DFT results

Within r²SCAN+rVV10, Nb2SiI2 [P-3m1] is found to have a density of 6.09 g/cm³, a cohesive energy of 4.68 eV/atom and a states at Fermi level of 0.243 per eV per atom. CuGeInSe4 [No. 82] was studied in r²SCAN+rVV10, where its volume equals 24.4 Å³ per atom. Within r²SCAN, Li2TlZr [No. 225] is found to have a density of 7.28 g/cm³, a cohesive energy of 2.75 eV/atom and a states at Fermi level of 0.325 per eV per atom. Within r²SCAN+rVV10, Ba3O9Ti2Zr [No. 8] is found to have a volume of 13.3 Å³ per atom. Within r²SCAN, Al3As4NaZn [No. 186] is found to have a volume of 21.6 Å³ per atom. Within HSE06+D3, NaSbSr [No. 62] is found to have a calculated band gap of 1.62 eV. Lu2NBr2 [P-3m1] was studied in rev-vdW-DF2, where its density equals 8.36 g/cm³, its energy above competing phases equals -5 meV/atom and its states at Fermi level equals 0.27 per eV per atom. RhSiY [No. 62] was studied in r²SCAN, where its net moment equals 0.00 μB per atom. molybdenite (MoS2) [No. 194] was studied in r²SCAN+D4 with independent particles and r²SCAN+D4's gap, where its electronic permittivity by independent particles equals 12.76 and its spread of the onset of absorption between polarisations equals 0.79 eV. Experiment gives it an electronic permittivity of 6.2 (single crystal, along c, oscillator fit to polarized infrared reflectance). Within r²SCAN, from the optical spectrum, CaHgPb2 [No. 123] is found to have a plasma energy of the free electrons of 6.69 eV. Within rev-vdW-DF2, Cl4SrZn [No. 88] is found to have a net moment of 0.00 μB per atom. Within AMSET without the carriers' screening of phonons (r²SCAN's bands fitted to HSE06's, with spin-orbit coupling), 2H-LiNbS2 [No. 194] (temperature: 300, bands: hse06, carriers: holes, doping: 19) is found to have a Seebeck coefficient with 10¹⁹ holes per cm³ at 300 K by AMSET of 202 μV/K. AsRhSb [No. 14] was studied in r²SCAN, where its density equals 8.40 g/cm³, its energy above competing phases equals -24 meV/atom and its cohesive energy equals 4.18 eV/atom. When it is measured, the density is 8.55 g/cm³ (arsenopyrite, 298 K). SeTh [No. 129] was studied in r²SCAN+rVV10, where its volume equals 26.0 Å³ per atom. In the lab, SeTh (Fm-3m) shows a volume of 25.35 Å³/atom (diffraction). Within optB86b-vdW, Cl7In2Tl3 [No. 2] is found to have a density of 5.15 g/cm³ and an energy above competing phases of 71 meV/atom. Within r²SCAN, Li2TiWO6 [R3] is found to have a static permittivity of 21.3. Within HSE06, CNNaS [No. 160] is found to have a calculated band gap of 5.09 eV. W3OsAl2Si6 [P4/mmm] was studied in r²SCAN, where its net moment equals 0.00 μB per atom. Within an independent-particle absorption spectrum (r²SCAN, shifted to HSE06's gap), C3Ca2 [No. 12] is found to have an electronic permittivity by independent particles of 7.13, a long-wave birefringence by independent particles of 1.187, a long-wave refractive index by independent particles of 2.67, a spread of the onset of absorption between polarisations of 0.44 eV and a calculated height of the onset of absorption above the band gap of 0.23 eV. CdK4P2 [No. 166] was studied in r²SCAN+rVV10, where its calculated Kane energy of the transition across the least direct gap equals 0.00 eV and its calculated height of the onset of absorption above the band gap equals 0.70 eV. Within r²SCAN+rVV10, BeN2Th [No. 166] is found to have a calculated least direct gap of 3.29 eV. Bi2Li3Y [No. 164] (temperature: 300, doping: 20) was studied in scattering in proportion to the density of states in r²SCAN with spin-orbit coupling, where its Seebeck coefficient with 10²⁰ electrons per cm³ at 300 K, with scattering in proportion to the density of states equals 28 μV/K and its Seebeck coefficient with 10²⁰ holes per cm³ at 300 K, with scattering in proportion to the density of states equals 62 μV/K. Within GGA-PBEsol, Ag2Li2Sr [No. 139] is found to have a resistivity at 300 K of a square wire 8 nm wide of 13.7 μΩ cm. La4O4TeS [P4/mmm] was studied in r²SCAN+rVV10, where its energy of formation equals -3.37 eV per atom. Pb4AlSb3O13 [R3m] was studied in r²SCAN, where its electronic permittivity by r2SCAN equals 5.11. Within r²SCAN, LaZnSbO [P4/nmm] is found to have a density of 6.62 g/cm³, an energy above competing phases of -70 meV/atom and a cohesive energy of 4.64 eV/atom. CrHo2O6 [No. 15] (compare: mixture) was studied in GGA-PBEsol (remark: 4f levels left out), where its volume in PBEsol equals 11.82 Å³ per atom and its formation energy in PBEsol equals -2.878 eV per atom. Within HSE06 with spin-orbit coupling where it matters, AcGaO3 [No. 221] (carriers: electrons) is found to have a mean electron mass of 0.28 electron masses. Within HSE06, changed by as much as spin-orbit coupling changes PBE's, AuGaO3 [No. 51] (gap: HSE06, wavelength: 589, thickness: 500) is found to have a calculated band gap with spin-orbit coupling of 2.73 eV. Within r²SCAN, Na6NHBr2 [Fm-3m] is found to have a calculated band gap of 1.45 eV. LuPt2In [Fm-3m] was studied in GGA-PBEsol, where its net moment equals 0.00 μB per atom. Within GGA-PBEsol, Sb2Th [No. 129] is found to have a product of λ and the phonons' mean square energy of 43 meV² and a logarithmic mean energy of the phonons that couple of 11.1 meV.